{"compound": "Mg2Nb2O7", "space_group": "C2/m", "system": "(110) surface, 10.4 Å film", "method": "r²SCAN", "electron affinity (EA) [eV]": 3.9}
{"compound": "CaCu2Mg5", "space_group": "Immm, No. 71", "method": "PET-OMat-S (machine-learned potential)", "G_Hill [GPa]": 17.62, "Hill-averaged Young's modulus [GPa]": 46.17, "isotropic Poisson ratio (VRH)": 0.310, "longitudinal sound velocity v_l (polycrystalline) [km s⁻¹]": 4.816, "transverse acoustic velocity v_T in polycrystalline form [km s⁻¹]": 2.528, "Θ_D (elastic) [K]": 301.6}
{"compound": "Co3Fe2Ge (10-10)", "space_group": "P-3m1, No. 164", "system": "t_film = 13.8 Å", "method": "DFT-LDA", "net magnetization [μB per atom]": 1.5}
{"compound": "O3PbSn (11-20)", "space_group": "R-3, No. 148", "system": "t_film = 5.5 Å", "method": "DFT-LDA", "computed bandgap [eV]": 2.7, "lab value": "bulk O3PbSn (Fd-3m): band gap = 2.8 eV (powder, UV-vis diffuse reflectance)"}
{"compound": "PtCu6", "space_group": "R-3", "system": "neutral O interstitial, 28-atom cell", "method": "HSE", "density of states within about 0.4 eV of the Fermi energy [states/eV per atom]": 0.210}
{"compound": "CuF5Hg", "space_group": "P-1, No. 2", "method": "mBEEF", "maximum site-projected spin moment [Bohr magnetons]": 1.072}
{"compound": "Pd5V2 (001)", "space_group": "C2/c, No. 15", "system": "t_film = 10.5 Å", "method": "SevenNet-0 (machine-learned potential)", "surface energy per unit area [J/m^2]": 1.7}
{"compound": "Ir2Ta (010)", "space_group": "Cmmm, No. 65", "system": "t_film = 12.0 Å", "method": "GGA-PBEsol", "surface energy per unit area [J/m^2]": 3.4}
{"compound": "K2O4PtRb (100)", "space_group": "I-4m2, No. 119", "system": "t_film = 12.7 Å", "method": "HSE", "workfunction [eV]": 4.8}
{"compound": "rutile IrO2", "system": "neutral vacant O site, 24-atom host supercell, Ir-rich regime", "method": "LAK", "remark": "doubtful: it includes the strain energy of another functional's geometry", "formation energy E_f [eV]": 1.9}
{"compound": "Mg2NF", "space_group": "I41/amd", "system": "(110) surface, 4.4 Å film", "method": "HSE", "average nearest-neighbor distance [Å]": 1.985, "vertical distance between the film's topmost and bottommost nuclei [Å]": 2.864, "shortest interatomic distance [Å]": 1.931}
{"compound": "HgSe3Zn2", "space_group": "P1, No. 1", "method": "DFT-LDA", "computed bandgap [eV]": 0.3}
{"compound": "Fr5BrClI3", "space_group": "Cm", "method": "r²SCAN", "CBM effective mass [m_e]": 0.34}
{"compound": "triclinic CaGe2O5", "system": "Ag substitutional on Ge (site 3 of 3), 1 in every 8 substituted", "method": "r²SCAN", "net spin magnetic moment per cell [Bohr magnetons]": 1, "maximum site-projected spin moment [Bohr magnetons]": 0.576}
{"compound": "InLaRh", "space_group": "P31m, No. 157", "system": "neutral Rh antisite on the In site, supercell of 27 atoms", "method": "r²SCAN", "average outward displacement of the defect's nearest neighbors [Å]": -0.051, "max. displacement of host atoms [Å]": 0.185}
{"compound": "Ga2NP", "system": "(110) film, about 9 Å thick (on the ordered crystal's own axes), with Sb for the outermost P", "method": "HSE", "ionisation energy [eV]": 5.7}
{"compound": "CaCuLaTe3 (010)", "space_group": "P2_1/m, No. 11", "system": "t_film = 4.3 Å", "method": "r2SCAN+rVV10", "surface energy per unit area [J/m^2]": 0.5}
{"compound": "Ag5In3", "space_group": "P3m1, No. 156", "system": "neutral vacant Ag site (site 2 of 5), supercell of 32 atoms", "method": "GGA-PBEsol", "density of states within about 0.4 eV of the Fermi energy [states/eV per atom]": 0.335}
{"compound": "2H-BaNiO3", "space_group": "P63/mmc", "method": "HSE", "a-axis lattice constant [Å]": 5.646, "lattice parameter c [Å]": 4.774, "lab value": "a = 5.625, c = 4.82 Å (powder X-ray diffraction)"}
{"compound": "Bi4SSe4Te", "space_group": "Cm, No. 8", "method": "PET-MAD-S 1.6+D3(BJ) (machine-learned potential)", "ΔE_f [eV atom⁻¹]": -0.4}
{"compound": "zinc blende InSb", "system": "neutral vacant Sb site, supercell of 32 atoms", "method": "B3LYP", "maximum site-projected spin moment [Bohr magnetons]": 0.026}
{"compound": "La3Ir7Pt2", "space_group": "C2/m", "system": "Ce substituting for La (16-fold site), 1 in 9", "method": "GGA-PBEsol", "ΔE_sub [eV]": -0.4}
{"compound": "Ti3Cu2AgS8", "space_group": "R-3m", "method": "r²SCAN", "transverse acoustic velocity v_T in polycrystalline form [km s⁻¹]": 2.506, "Θ_D (elastic) [K]": 318.9}
{"compound": "In5N2P3", "space_group": "Cm", "method": "SevenNet-l3i5 (machine-learned potential)", "Θ_D (elastic) [K]": 277.0}
{"compound": "HfScZr6", "space_group": "Amm2, No. 38", "method": "r²SCAN", "density of states within about 0.4 eV of the Fermi energy [states/eV per atom]": 0.871}
{"compound": "CoV7 (100)", "space_group": "I4/mmm, No. 139", "system": "t_film = 8.2 Å", "method": "GGA-PBEsol", "workfunction [eV]": 4.8}
{"compound": "FeMnSi2", "space_group": "Fm-3m, No. 225", "system": "Ni substitutional on Mn, 1 in every 8 substituted", "method": "r2SCAN-L", "density of states within about 0.4 eV of the Fermi energy [states/eV per atom]": 0.634}
{"compound": "Ta6TiW5 (001)", "space_group": "Immm, No. 71", "system": "t_film = 6.8 Å", "method": "GGA-PBEsol", "surface energy per unit area [J/m^2]": 3.1}
{"compound": "LiNbO3-type MgO3Ti", "space_group": "R3c, No. 161", "system": "Ce substitutional on Ti, 1 in every 14 substituted", "method": "GGA-PBEsol", "a-axis lattice constant [Å]": 5.103, "lattice parameter c [Å]": 13.78, "mean dopant–neighbour distance over the 3 closest atoms [Å]": 2.117, "relative change in volume per atom [%]": 1.944}
{"compound": "H3CuZnO3Cl", "space_group": "P21/m", "method": "GGA-PBEsol", "computed E_gap (HOMO-LUMO) [eV]": 0.360}
{"compound": "Mo2S7SeV2", "space_group": "P1, No. 1", "method": "HSE06+D3(BJ)", "remark": "doubtful: the cells may differ in a second way, such as a distortion that only some of them made, so their differences needn't come from the stated change", "density of states within about 0.4 eV of the Fermi energy [states/eV per atom]": 0.340}
{"compound": "V3Cr", "space_group": "P4/mmm", "system": "Ti substituting for V (14-fold site), 1 in 24", "method": "HSE", "density of states within about 0.4 eV of the Fermi energy [states/eV per atom]": 1.003}